Calculated properties

formula & space group & system & observed & functional & theoretical direct band gap [eV] \\
\hline
KAuSe & Cmcm & (010) surface, 8.1 Å film & - & WC & 2.310 \\
copper germanium selenide(010) surface & Cmc2_1, No. 36 & 10.1 Å thick & bulk Cu2GeSe3 (Imm2): band gap = 0.78 eV & DFT-r2SCAN & 0.468 \\